First-principles data

formula; symmetry; case; functional; remark; result; experimental value
monoclinic GeZr2O6; C2; uniaxial strain ∥ [001]: +1.5%; GW (G0W0 from PBE); -; computed minimum direct energy gap 6.574 eV; -
Heusler Co2MnSi; -; -; DFT-PBEsol; -; formation energy per atom -0.45 eV/atom; formation enthalpy -169.6 kJ/mol (powder, 298 K, high-temperature direct synthesis calorimetry)
rhombohedral Gd2SeP; R-3m; biaxially strained by +1.5% in the (0001) plane; DFT-PBEsol; doubtful; D(E) averaged from about 0.2 eV below to about 0.2 eV above E_F 0.559 states/eV per atom; -
TiMo3N4; P-6m2; +1.6% uniaxial strain along [11-20]; MS2; -; atomic volume 10.0 Å3/atom; -
MoS2; -; isolated sheet; DFT-HSE06; -; valence band maximum below the vacuum level 6.32 eV; -
rhombohedral Zn5Sn; R32; -; PET-OMAD-S (machine-learned potential); without LO-TO splitting; ω_max(Γ) 191 cm^-1; -
monoclinic Sc2In3AlN6; Pm; uniaxial strain ∥ [100]: -2%; DFT-r2SCAN; -; "longest center-to-vertex distance in the N coordination polyhedron 2.383 angstrom; mean lateral strain ε_lat 0.511 %"; -
rhombohedral Ba2NI; R-3m; -; SevenNet-0 (machine-learned potential); -; "shear modulus (VRH average) 14.41 GPa; Young's modulus (Voigt–Reuss–Hill average) 38.18 GPa; C11 52.39 GPa; C12 27.36 GPa; C13 26.70 GPa; C33 62.22 GPa"; -
purple plague (AuAl2); Fm-3m; -; DFT-PBE; -; "D(E) averaged from about 0.2 eV below to about 0.2 eV above E_F 0.306 states/eV per atom; mean Fermi velocity ⟨v_F⟩ 10.96 10⁵ m/s; shear modulus (VRH average) 38.33 GPa; Young's modulus (Voigt–Reuss–Hill average) 102.5 GPa; C11 139.7 GPa; C12 87.38 GPa"; -
tetragonal Fe2CoNi; P4/mmm; uniaxial strain ∥ [001]: +0.5%; DFT-PBE; -; net magnetization 1.91 μ_B/atom; -
Ta5Ge3; I4/mcm; +3.6% biaxial strain in the (001) plane; DFT-PBEsol; -; atomic volume 17.0 Å3/atom; -
Sc2PBr2Cl; Pmmm; +2% biaxial strain in the (010) plane, other dimensions held; DFT-PBE; -; "D(E) averaged from about 0.2 eV below to about 0.2 eV above E_F 0.350 states/eV per atom; strain energy E_s 8.670 meV atom⁻¹; average in-plane stress (σ_xx + σ_yy)/2 (tensile > 0) 2.733 GPa"; -
L21 Co2FeSi; -; -; DFT-PBE; -; atomic volume 11.1 Å3/atom; -
cubic Al2AsSb; F-43m; -; MACE-MPA-0 (machine-learned potential); -; atomic volume 26.4 Å3/atom; -
monoclinic Ba3Cd2As4; C2/m; -; DFT-PBE; -; average Cd-site bond length (4 nearest neighbors) 2.814 angstrom; -
tetragonal MnFeAl2; P4/mmm; uniaxial strain ∥ [100]: -1%; optB86b-vdW; -; net magnetization 0.60 μ_B/atom; unstrained MnFeAl2 (alloy, Pm-3m): saturation moment per atom 0.4725 μB (5 K, vibrating sample magnetometry)
trigonal ZrTaNb2N4; P3m1; -; PET-MAD-S 1.6 (machine-learned potential); -; atomic volume 11.0 Å3/atom; -
Hf4ZrSe10; -; isolated sheet; DFT-PBEsol; -; valence band maximum below the vacuum level 5.47 eV; -
tetragonal Na6O2BrI; P4/mmm; +1% equibiaxial strain in (100), other strain components zero; PBE+D4; -; electron effective mass 0.28 m_0; -
rhombohedral Sn2S3Te; R-3m; uniaxial strain ∥ [11-20]: -1%; DFT-PBEsol; -; atomic volume 25.4 Å3/atom; -
NaCl-type InSb; -; biaxially strained by +1% in the (001) plane; DFT (LDA); -; lowest optical-branch frequency at the BZ center (negative for an imaginary mode) 96.80 cm^-1; -
trigonal VNbCN; P3m1; -; PET-OMat-S (machine-learned potential); -; atomic volume 10.0 Å3/atom; -
rock-salt TiN; Fm-3m; -; revPBE; -; atomic volume 9.8 Å3/atom; volume 9.49 Å³/atom (diffraction)
orthorhombic Ba2AuSbTe4; Pmmm; -; DFT-PBEsol; -; formation energy per atom -0.65 eV/atom; -
pyrochlore Gd2Sn2O7; -; biaxially strained by -4.5% in the (001) plane; PET-OMat-S (machine-learned potential); -; "strain energy E_s 58.34 meV atom⁻¹; average in-plane stress (σ_xx + σ_yy)/2 (tensile > 0) -16.24 GPa"; -
Co3Cu2; C2/m; +1.6% biaxial strain in the (100) plane, other dimensions held; AM05; -; net magnetization 0.96 μ_B/atom; -
orthorhombic GePN3; Amm2; -; GW (G0W0 from PBE); -; computed minimum direct energy gap 2.439 eV; -
tetragonal SrAl2TiO6; P4/mmm; -; rigid-ion Morse (force field); -; lowest optical-branch frequency at the BZ center (negative for an imaginary mode) -244.4 cm^-1; -
orthorhombic Be3ZnO4; Amm2; uniaxial strain ∥ [010]: +2.25%; MACE-MPA-0 (machine-learned potential); without LO-TO splitting; ω_max(Γ) 866 cm^-1; -
β-Zr2N2S; -; -; DFT-r2SCAN; -; low-frequency dielectric constant 21.7; -
stannite-type Cu2HgSnSe4; -; +3% shear deformation between [100] and [001]; DFT-r2SCAN; -; "average distance from each atom to its closest neighbor 2.470 angstrom; minimum distance from Sn to its nearest neighbors 2.583 angstrom; longest center-to-vertex distance in the Sn coordination polyhedron 2.593 angstrom"; -
cubic NbTi; Pm-3m; -; PBE+SOC; -; "D(E) averaged from about 0.2 eV below to about 0.2 eV above E_F 2.042 states/eV per atom; mean Fermi velocity ⟨v_F⟩ 3.716 10⁵ m/s"; -